With HSE06 hybrid DFT, we obtain for Rb3Mn2GeCl9 (space group P-3m1) a calculated direct gap Eg^dir of 4.15 eV. With r2SCAN+U, we obtain for KCr(CO3)(PO4) (space group P21) a calculated direct gap Eg^dir of 0.71 eV. Calculations on trigonal HgLiNaO2 (space group P3m1) with HSE06 hybrid DFT yield a calculated direct gap Eg^dir of 1.43 eV, a calculated Eg (with SOC) of 1.42 eV and a calculated spin-orbit-corrected direct band-gap energy of 1.42 eV. With HSE06 hybrid DFT, we obtain for monoclinic CaGeVO5 (space group C2/c) a calculated direct gap Eg^dir of 2.43 eV. With HSE06 hybrid DFT, we obtain for rhombohedral MnAl2Sb2P6O24 (space group R-3) a calculated direct gap Eg^dir of 5.30 eV and a calculated Eg (with SOC) of 5.31 eV. With HSE06 hybrid DFT, we obtain for rhombohedral PbNaF3 (space group R3c) a calculated direct gap Eg^dir of 5.78 eV, a calculated Eg (with SOC) of 5.39 eV and a calculated spin-orbit-corrected direct band-gap energy of 5.44 eV. With r2SCAN meta-GGA, we obtain for orthorhombic Li4NAt (space group Pbcm) a calculated direct gap Eg^dir of 1.92 eV, a calculated Eg (with SOC) of 1.90 eV and a calculated spin-orbit-corrected direct band-gap energy of 1.90 eV. With GW (G₀W₀@r2SCAN), we obtain for rhombohedral Ni3TeO6 (space group R3) a calculated direct gap Eg^dir of 2.82 eV, a spectral weight of the quasiparticle peak at the VBM of 0.69 and a QP renormalization factor Z_CBM of 0.80. As measured, it has a band gap of 2.6 eV (single crystal, optical transmittance).